hexagonal Ni3In (P6_3/mmc, hexagonal)
functional: r²SCAN
modulus of elasticity in shear: 65 GPa
modulus of elasticity in tension: 172 GPa

2H-NbSe2
functional: r2SCAN+rVV10
atomic volume: 22.7 Å³/atom
observed: volume = 21.44 Å³/atom (diffraction)

cubic CaTh3N4 (Pm-3m, cubic)
functional: r²SCAN
magnetic moment: 0.00 μB per atom

ZnVO3 (C2/c)
functional: DFT (HSE06)
bandgap of the HSE06 calculation used as input to G0W0: 1.88 eV

orthorhombic Na2BeSe2(101) surface (Ibam, orthorhombic)
functional: r²SCAN
surface energy per unit area: 0.38 J/m^2

monoclinic Sn2O3 (P2_1/c, monoclinic)
functional: G0W0 from r2SCAN, before the exciton
computed G0W0 band gap without excitonic effects: 3.28 eV

monoclinic NiCrTiS4 (Cm, monoclinic)
functional: r²SCAN
theoretical density: 4.18 g/cc
energy relative to competing phases: 29 meV per atom
atomisation energy per atom: 4.61 eV atom⁻¹
D(EF): 0.16 per eV per atom

rhombohedral GdMn2 (R-3m, rhombohedral)
functional: r²SCAN
remark: the magnetic order is undecided
magnetic moment: 1.58 μB per atom
observed: GdMn2 (Fd-3m): saturation moment per atom = 0.933 μB (0 K)

rhombohedral ZnCoF6 (R-3, rhombohedral)
functional: r2SCAN+U
highest magnetic moment on any atom: 0.93 μ_B
saturation magnetic polarisation Js: 0.00 T
lowest energy among non-FM spin configurations, referenced to FM: -1 meV per magnetic atom

orthorhombic Mn5Ir(130) surface (Cmmm, orthorhombic)
functional: r²SCAN
surface energy per unit area: 2.02 J/m^2

trigonal SiAs4Te7 (P-3m1, trigonal)
functional: rev-vdW-DF2
ΔHf: 0.02 eV atom⁻¹

orthorhombic Zr2Ru5Si3(001) surface (Cmc2_1, orthorhombic)
functional: r²SCAN
surface energy per unit area: 2.45 J/m^2

rhombohedral Sr3GeN3 (R-3, rhombohedral)
functional: r²SCAN
theoretical density: 4.73 g/cc
energy relative to competing phases: -2 meV per atom
atomisation energy per atom: 4.18 eV atom⁻¹

tetragonal TiVCu (P4/nmm, tetragonal)
functional: r2SCAN+DMFT at 600 K with a fixed double counting, paramagnetic
band gap of the paramagnetic state from DMFT: 0.0 eV
m*/m_band (DMFT): 1.23
coefficient of the T-linear electronic heat capacity per formula unit in DMFT: 8.1 mJ/(mol K²)
largest DMFT instantaneous on-site magnetic moment (z component): 1.89 μ_B
largest long-time local moment (z component, paramagnetic DMFT): 0.30 μ_B

Cs3OCl (P63/mmc)
functional: r²SCAN
magnetic moment: 0.00 μB per atom

tetragonal LaSnBi (P4/nmm, tetragonal)
functional: rev-vdW-DF2
theoretical density: 8.23 g/cc
energy relative to competing phases: 101 meV per atom
D(EF): 0.65 per eV per atom